Simulation summary

Formula & Space group & Case & Functional & Remark & Result & lab value \\
\hline
Li$_2$CaZrAs$_4$ & P4mm & -0.75% biaxial strain in the (110) plane & PBEsol & - & density of states within about 0.2 eV of the Fermi level 0.330 states/eV per atom; energy relative to the unstrained cell 0.914 meV/atom; mean in-plane stress, positive in tension -0.998 GPa & - \\
monoclinic LaNbO$_4$ & - & +1.5% shear strain between [100] and [010] & PBEsol & doubtful & electron effective mass 1.22 m_e & - \\
Mg3IrAu2 & P4/mmm & - & r2SCAN & - & elastic constant C33 124.9 GPa; elastic constant C44 65.02 GPa; Poisson's ratio (Hill average) 0.308; longitudinal speed of sound in a polycrystal 3.957 km/s; transverse speed of sound in a polycrystal 2.085 km/s; elastic Debye temperature 272.8 K & - \\
CaPb3Ge2O8 & C2 & -0.5% uniaxial strain along [010] & r2SCAN & doubtful & hole mass (harmonic mean over directions) 1.884 m_e & - \\
Y$_6$IrO$_{12}$ & R$\bar{3}$ & +1.5% uniaxial strain along [0001] & HSE06 & - & magnetic moment 0.16 μB/atom & - \\
HfZrSn$_2$S$_4$Se$_4$ & C2/m & - & rev-vdW-DF2 & doubtful: the gap is so narrow that the bands may be crossed or inverted & computed smallest direct gap 0.065 eV & - \\
MnAl2TiO6 & R3 & +1% biaxial strain in the (0001) plane & HSE06 & not the ground state & volume 9.6 Å³/atom & - \\
TeSbCl & P3m1 & - & rev-vdW-DF2 & - & computed band gap 0.88 eV & - \\
Mn$_2$Co$_2$PtNi$_3$ & C2/m & - & HSE06 & not the ground state & magnetic moment 0.01 μB/atom & - \\
NaCa$_2$GaO$_4$ & I$\bar{4}$2m & - & HSE06 & - & volume 15.1 Å³/atom & - \\
epsilon-Bi$_2$O$_3$ & - & - & GW (G₀W₀@r²SCAN) & - & computed band gap 3.28 eV & Bi2O3 (α): band gap = 2.85 eV (indirect) \\
NbWRu₂Ni₂ & Imm2 & - & PBEsol & - & formation energy 0.00 eV/atom & - \\
Hg$_3$Mg$_3$SSe$_5$ & P3m1 & - & TASK & - & electron effective mass 0.17 m_e & - \\
Fr$_2$NiH$_4$ & I4/mmm & at 1.5 GPa & r²SCAN+rVV10 & doubtful & hole mass (harmonic mean over directions) 6.309 m_e & - \\
ReFeCoGe & F$\bar{4}$3m & - & PBEsol & without LO-TO splitting & highest zone-center phonon 222 cm-1 & - \\
NbCo3 & Fm-3m & on the lattice of NbCu3 & r2SCAN & - & mean distance to the nearest neighbour 2.574 Å; mean distance from the Co site to its 8 nearest neighbours 2.574 Å & - \\
Zr2RuGe2 & P4/mbm & +1% uniaxial strain along [110] & r2SCAN & - & mean transverse strain -0.262 % & - \\
Ta$_5$Sn$_3$ & I4/mcm & - & SG4 & doubtful: it includes the strain energy of another functional's geometry & formation energy -0.08 eV/atom & - \\
Ba2SrIn3Ge3H3 & R3 & - & PBEsol & - & onset of strong absorption (10 per μm) 1.201 eV; reflectance at 589 nm 50.81 %; refractive index at 589 nm 4.573; extinction coefficient at 589 nm 2.475; refractive index at 193 nm 0.792; extinction coefficient at 193 nm 1.736 & - \\
BiFeO$_3$ & R$\bar{3}$c & - & r2SCAN & - & density 8.635 g/cm³; mean distance to the nearest neighbour 2.078 Å; lattice constant a 5.604 Å; lattice constant c 13.27 Å; mean distance from the Bi site to its 3 nearest neighbours 2.317 Å & BiFeO3 (rhombohedral R3c): density = 8.33 g/cm³ (powder, X-ray density, XRD Rietveld) \\
CaYFe$_2$O$_5$ & P4/mmm & on the lattice of BaYFe2O5 & HSE06 & - & density of states within about 0.2 eV of the Fermi level 0.061 states/eV per atom; spin polarisation near the Fermi level -100 %; largest spin moment on one atom 3.941 μB & - \\
NiCu$_6$ & C2/m & +0.75% uniaxial strain along [010] & HSE06 & - & density of states within about 0.2 eV of the Fermi level 0.270 states/eV per atom; energy relative to the unstrained cell 0.135 meV/atom; uniaxial stress, positive in tension 0.655 GPa & - \\
C$_4$H$_8$N$_2$O$_4$ & C2/m & - & HSE06+D3 & - & volume 9.2 Å³/atom & volume = 9.35 Å³/atom (diffraction) \\
Mo$_3$S$_4$Se$_2$ & Cm & +3% biaxial strain in the (001) plane, other dimensions held & rev-vdW-DF2 & - & electron effective mass 0.69 m_e & - \\